Simulation summary

ZrSiC2 in P63mc
functional: DFT-PBEsol
density: 4.539 g/cm³
mean distance to the nearest neighbour: 1.972 Å
lattice constant a: 3.286 Å
mean distance from the Zr site to its 4 nearest neighbours: 2.139 Å

hexagonal intermetallic La5In3 in P63/mcm
functional: DFT-PBE
density: 6.310 g/cm³
mean distance to the nearest neighbour: 3.357 Å
lattice constant a: 9.647 Å
lattice constant c: 6.785 Å
mean distance from the In site to its 11 nearest neighbours: 3.555 Å

trigonal beryllium mercury zinc sulfide BeHgZn6S8 in P3m1
functional: DFT-PBEsol
density: 4.617 g/cm³
mean distance to the nearest neighbour: 2.289 Å
lattice constant a: 3.779 Å
lattice constant c: 24.97 Å
mean distance from the Be site to its 4 nearest neighbours: 2.209 Å

orthorhombic strontium tin niobium oxide Sr2SnNbO6 in Pmm2
functional: DFT-PBEsol
density: 5.978 g/cm³
mean distance to the nearest neighbour: 2.155 Å
lattice constant a: 4.058 Å
lattice constant b: 8.132 Å
lattice constant c: 4.064 Å
mean distance from the Nb site to its 6 nearest neighbours: 2.017 Å

orthorhombic scandium yttrium nitride Sc2YN3 in Immm
functional: DFT-PBE
density: 4.837 g/cm³
mean distance to the nearest neighbour: 2.280 Å
lattice constant a: 3.284 Å
lattice constant b: 4.676 Å
lattice constant c: 9.874 Å
mean distance from the Y site to its 6 nearest neighbours: 2.371 Å

rhombohedral B6N5Sb in R32
functional: rev-vdW-DF2
density: 3.089 g/cm³
mean distance to the nearest neighbour: 1.548 Å
lattice constant a: 4.740 Å
lattice constant c: 21.28 Å
mean distance from the Sb site to its 3 nearest neighbours: 1.966 Å

cubic silver gold chloride Ag3AuCl4 in P-43m
functional: DFT-PBE
density: 4.983 g/cm³
mean distance to the nearest neighbour: 2.611 Å
lattice constant a: 6.044 Å
mean distance from the Au site to its 4 nearest neighbours: 2.605 Å

AuScZn2 in Fm-3m
functional: DFT-PBE
density: 9.369 g/cm³
mean distance to the nearest neighbour: 2.779 Å
lattice constant a: 6.417 Å
mean distance from the Sc site to its 8 nearest neighbours: 2.779 Å

tetragonal potassium lithium bismuth chloride K2LiBiCl6 in P4/mmm
functional: DFT (LDA)
density: 3.005 g/cm³
mean distance to the nearest neighbour: 2.690 Å
lattice constant a: 5.204 Å
lattice constant c: 10.34 Å
mean distance from the K site to its 17 nearest neighbours: 3.800 Å

Sr2SnTiO6 in Pmm2
functional: DFT-PBE
density: 5.517 g/cm³
mean distance to the nearest neighbour: 2.109 Å
lattice constant a: 4.032 Å
lattice constant b: 8.014 Å
lattice constant c: 4.078 Å
mean distance from the Sn site to its 6 nearest neighbours: 2.044 Å

NaH4GaO4 in P2/m
functional: PBE+D3(BJ)
density: 2.995 g/cm³
mean distance to the nearest neighbour: 1.211 Å
lattice constant a: 4.641 Å
lattice constant b: 3.218 Å
lattice constant c: 5.969 Å
β of the conventional cell: 91.43 °

rhombohedral Ag3PS3 in R3c
functional: DFT-r2SCAN
density: 5.057 g/cm³
mean distance to the nearest neighbour: 2.267 Å
lattice constant a: 10.45 Å
lattice constant c: 9.395 Å
mean distance from the P site to its 3 nearest neighbours: 2.143 Å

hexagonal indium sulfide InS in P63/mmc, initial structure: wurtzite
functional: PBE+D3(BJ)
density: 4.524 g/cm³
mean distance to the nearest neighbour: 2.745 Å
lattice constant a: 4.755 Å
lattice constant c: 5.506 Å
shortest distance from In to another atom: 2.745 Å
lab value: InS (orthorhombic, Pnnm): density = 5.2 g/cm³ (298 K)

V2O5 in Cmmm
functional: DFT-PBE
density: 3.702 g/cm³
mean distance to the nearest neighbour: 1.820 Å
lattice constant a: 3.640 Å
lattice constant b: 12.31 Å
lattice constant c: 3.642 Å
mean distance from the V site to its 6 nearest neighbours: 1.886 Å
lab value: V2O5 (Pmmn): density = 3.34 g/cm³

cubic intermetallic PtMn3 in Pm-3m
functional: DFT-PBE
density: 12.38 g/cm³
mean distance to the nearest neighbour: 2.575 Å
lattice constant a: 3.641 Å
mean distance from the Mn site to its 12 nearest neighbours: 2.575 Å
lab value: a = 3.833 Å (diffraction)

orthorhombic copper indium gallium selenide Cu2InGaSe4 in Ama2
functional: DFT-PBE
density: 5.384 g/cm³
mean distance to the nearest neighbour: 2.450 Å
lattice constant a: 8.184 Å
lattice constant b: 8.148 Å
lattice constant c: 11.61 Å